HSE predicts that RbK2Bi3S6 (P-3m1) has a frequency of the highest optical mode at Γ calculated with the HSE06 hybrid functional, neglecting LO–TO splitting of 269 cm⁻¹, an integrated molar absorption coefficient of the strongest IR line at the HSE06 level of 3392 km/mol per formula unit, a volume-normalized sum of all IR mode intensities calculated with HSE06 of 20.74 km/mol per Å³, a fraction of the total IR intensity in the strongest line (HSE06) of 49 % and a position of the strongest IR peak (HSE06) of 120 cm⁻¹. HSE predicts that Ba<sub>2</sub>CeTcO<sub>6</sub> (Fm-3m) has a frequency of the highest optical mode at Γ calculated with the HSE06 hybrid functional, neglecting LO–TO splitting of 768 cm⁻¹. HSE gives AgAlAs2K2 (No. 72) a frequency of the highest optical mode at Γ calculated with the HSE06 hybrid functional, neglecting LO–TO splitting of 353 cm⁻¹, an integrated molar absorption coefficient of the strongest IR line at the HSE06 level of 513 km/mol per formula unit, a volume-normalized sum of all IR mode intensities calculated with HSE06 of 6.92 km/mol per Å³, a fraction of the total IR intensity in the strongest line (HSE06) of 44 % and a position of the strongest IR peak (HSE06) of 285 cm⁻¹. HSE gives GaSbS (Pnma) a frequency of the highest optical mode at Γ calculated with the HSE06 hybrid functional, neglecting LO–TO splitting of 365 cm⁻¹, an integrated molar absorption coefficient of the strongest IR line at the HSE06 level of 343 km/mol per formula unit, a volume-normalized sum of all IR mode intensities calculated with HSE06 of 13.36 km/mol per Å³ and a fraction of the total IR intensity in the strongest line (HSE06) of 34 %. HSE gives orthorhombic lithium superoxide a frequency of the highest optical mode at Γ calculated with the HSE06 hybrid functional, neglecting LO–TO splitting of 1315 cm⁻¹, an integrated molar absorption coefficient of the strongest IR line at the HSE06 level of 236 km/mol per formula unit, a volume-normalized sum of all IR mode intensities calculated with HSE06 of 24.10 km/mol per Å³ and a fraction of the total IR intensity in the strongest line (HSE06) of 35 %. HSE gives Ag<sub>2</sub>HgTiS<sub>4</sub> (Pmn2<sub>1</sub>) a frequency of the highest optical mode at Γ calculated with the HSE06 hybrid functional, neglecting LO–TO splitting of 427 cm⁻¹, an integrated molar absorption coefficient of the strongest IR line at the HSE06 level of 954 km/mol per formula unit, a volume-normalized sum of all IR mode intensities calculated with HSE06 of 17.51 km/mol per Å³, a fraction of the total IR intensity in the strongest line (HSE06) of 29 % and a position of the strongest IR peak (HSE06) of 387 cm⁻¹. HSE gives Ca<sub>6</sub>SnS<sub>8</sub> (Fm-3m) a frequency of the highest optical mode at Γ calculated with the HSE06 hybrid functional, neglecting LO–TO splitting of 286 cm⁻¹, an integrated molar absorption coefficient of the strongest IR line at the HSE06 level of 2857 km/mol per formula unit, a volume-normalized sum of all IR mode intensities calculated with HSE06 of 17.43 km/mol per Å³ and a fraction of the total IR intensity in the strongest line (HSE06) of 45 %. HSE gives delafossite LaCuO2 (R-3m) a frequency of the highest optical mode at Γ calculated with the HSE06 hybrid functional, neglecting LO–TO splitting of 643 cm⁻¹, an integrated molar absorption coefficient of the strongest IR line at the HSE06 level of 1276 km/mol per formula unit, a volume-normalized sum of all IR mode intensities calculated with HSE06 of 29.83 km/mol per Å³, a fraction of the total IR intensity in the strongest line (HSE06) of 59 % and a position of the strongest IR peak (HSE06) of 279 cm⁻¹. In experiments on it, the highest zone-centre phonon is 652 cm⁻¹ (3-layer polytype, powder, Raman). HSE06+D3 predicts that AlSbTe (Pnma) (remark: relaxed again to a c axis 7% shorter than its try's) has a frequency of the highest optical mode at Γ calculated with the HSE06 hybrid functional, neglecting LO–TO splitting of 396 cm⁻¹, a fraction of the total IR intensity in the strongest line (HSE06) of 40 %, an integrated molar absorption coefficient of the strongest IR line at the HSE06 level of 290 km/mol per formula unit and a volume-normalized sum of all IR mode intensities calculated with HSE06 of 8.47 km/mol per Å³. HSE predicts that K<sub>3</sub>GaO<sub>3</sub> (P6<sub>3</sub>/m) has a frequency of the highest optical mode at Γ calculated with the HSE06 hybrid functional, neglecting LO–TO splitting of 681 cm⁻¹, an integrated molar absorption coefficient of the strongest IR line at the HSE06 level of 883 km/mol per formula unit, a volume-normalized sum of all IR mode intensities calculated with HSE06 of 14.84 km/mol per Å³, a fraction of the total IR intensity in the strongest line (HSE06) of 41 % and a position of the strongest IR peak (HSE06) of 678 cm⁻¹. HSE06+D3 gives ZrS<sub>2</sub> (zirconium(IV) sulfide) (P-3m1) a frequency of the highest optical mode at Γ calculated with the HSE06 hybrid functional, neglecting LO–TO splitting of 346 cm⁻¹, an absolute Raman efficiency of the dominant line above 50 cm⁻¹ at the HSE06 level of 3432.0 10⁻⁹ per cm and steradian, a strongest-peak-to-total Raman area ratio A<sub>peak</sub>/A<sub>total</sub> (HSE06) of 83 %, a HSE06-calculated total Raman efficiency S<sub>tot</sub> for shifts above 50 cm⁻¹ without LO lines of 4139.5 10⁻⁹ per cm and steradian and an ω of the strongest Raman mode in HSE06 of 339 cm⁻¹. As measured, it has a highest zone-centre phonon of 332.7 cm⁻¹ (1T trigonal (phase I), powder, Raman scattering). HSE predicts that Cu<sub>3</sub>Sc<sub>2</sub>InO<sub>6</sub> (P6<sub>3</sub>/mcm) has a frequency of the highest optical mode at Γ calculated with the HSE06 hybrid functional, neglecting LO–TO splitting of 739 cm⁻¹, an integrated molar absorption coefficient of the strongest IR line at the HSE06 level of 5052 km/mol per formula unit, a volume-normalized sum of all IR mode intensities calculated with HSE06 of 48.30 km/mol per Å³, a fraction of the total IR intensity in the strongest line (HSE06) of 66 % and a position of the strongest IR peak (HSE06) of 354 cm⁻¹. HSE gives Ca<sub>6</sub>HfS<sub>8</sub> (Fm-3m) a frequency of the highest optical mode at Γ calculated with the HSE06 hybrid functional, neglecting LO–TO splitting of 312 cm⁻¹, an integrated molar absorption coefficient of the strongest IR line at the HSE06 level of 3284 km/mol per formula unit, a volume-normalized sum of all IR mode intensities calculated with HSE06 of 18.32 km/mol per Å³ and a fraction of the total IR intensity in the strongest line (HSE06) of 50 %. HSE predicts that Na<sub>3</sub>ScF<sub>6</sub> (sodium hexafluoroscandate) (Ia-3) has a frequency of the highest optical mode at Γ calculated with the HSE06 hybrid functional, neglecting LO–TO splitting of 495 cm⁻¹, an integrated molar absorption coefficient of the strongest IR line at the HSE06 level of 1099 km/mol per formula unit, a volume-normalized sum of all IR mode intensities calculated with HSE06 of 15.98 km/mol per Å³, a fraction of the total IR intensity in the strongest line (HSE06) of 49 % and a position of the strongest IR peak (HSE06) of 452 cm⁻¹. HSE06+D3 gives MoS<sub>2</sub> (molybdenum disulphide) (P6<sub>3</sub>/mmc) a frequency of the highest optical mode at Γ calculated with the HSE06 hybrid functional, neglecting LO–TO splitting of 506 cm⁻¹, an absolute Raman efficiency of the dominant line above 50 cm⁻¹ at the HSE06 level of 3387.6 10⁻⁹ per cm and steradian, a strongest-peak-to-total Raman area ratio A<sub>peak</sub>/A<sub>total</sub> (HSE06) of 57 % and a HSE06-calculated total Raman efficiency S<sub>tot</sub> for shifts above 50 cm⁻¹ without LO lines of 5972.6 10⁻⁹ per cm and steradian. Experiment gives it a highest zone-centre phonon of 470 cm⁻¹ (300 K, infrared reflectivity). HSE predicts that Sr<sub>2</sub>La<sub>2</sub>MgO<sub>4</sub>(O<sub>2</sub>)<sub>2</sub> (C2/c) has a frequency of the highest optical mode at Γ calculated with the HSE06 hybrid functional, neglecting LO–TO splitting of 954 cm⁻¹.